Q: What does PBE+D3(BJ) give for SrC2N2Se2 [C2/c] (-3.6% uniaxial strain along [001], other dimensions held)?
A: The calculated min. direct gap is 3.277 eV.

Task: estimate the PBE+D3(BJ) result for AlB3N3As [Pmm2].
Answer: lowest Γ-point phonon frequency excluding acoustic modes (imaginary reported as negative) -159.8 cm-1

Q: What does hybrid DFT (HSE06) give for BaSrZr2O6 [Amm2]?
A: The calculated band gap E_g is 4.8 eV.

Q: What does PET-OMat-S (machine-learned potential) give for ordered Ga0.2Al0.8Sb [R3m]?
A: The lowest Γ-point phonon frequency excluding acoustic modes (imaginary reported as negative) is 34.81 cm-1.

Task: estimate the DFT (PBEsol) result for sinoite (disilicon dinitride oxide) (-1% biaxial strain in the (001) plane).
Answer: a-axis lattice constant 8.842 Å, lattice constant b 5.466 Å, c 4.876 Å, calculated density 2.824 g/cm^3, mean nearest-neighbour distance 1.667 Å and shortest bond length from O to its first coordination sphere 1.629 Å
Experiment gives Si2N2O (Cmc21) a = 8.891, b = 5.478, c = 4.83 Å (diffraction, on the paper's own axes). Experiment gives unstrained Si2N2O (orthorhombic, Cmc21) a density of 2.81 g/cm³ (theoretical density).

Q: What does PBE+D3(BJ) give for NbW3S7Se [Pm] (-1.5% uniaxial strain along [010])?
A: The cell volume per atom is 18 Å³ per atom.

Q: What does PBE+D3(BJ) give for rock-salt KCl [Fm-3m]?
A: The calculated min. direct gap is 5.376 eV.
In the lab, it shows a band gap of 8.68 eV (from Wannier series limit, n=1 and 2 lines, optical exciton series).

Q: What does DFT (PBEsol) give for WCoAl2 [P4/mmm]?
A: The θ_D^el is 417.6 K.

Task: estimate the DFT (LDA) result for zinc-blende Si0.5Ge0.5 (at 6 GPa).
Answer: a-axis lattice constant 5.385 Å, calculated density 4.285 g/cm^3, mean nearest-neighbour distance 2.332 Å, shortest bond length from Si to its first coordination sphere 2.332 Å, longest Si bond length in the first coordination shell 2.332 Å and ΔV/V_0 -5.955 %

Task: estimate the rev-vdW-DF2 result for dimercury difluoride [I4/mmm].
Answer: cell volume per atom 19 Å³ per atom
Experimentally, it has a volume of 18.25 Å³/atom (diffraction).

Q: What does DFT (PBEsol) give for Ge2Si [Imm2]?
A: The bulk modulus B is 78 GPa.

Q: What does DFT (PBE) give for InGa2P3 [P3m1] (-2.4% biaxial strain in the (11-20) plane)?
A: The lowest Γ-point phonon frequency excluding acoustic modes (imaginary reported as negative) is 53.22 cm-1.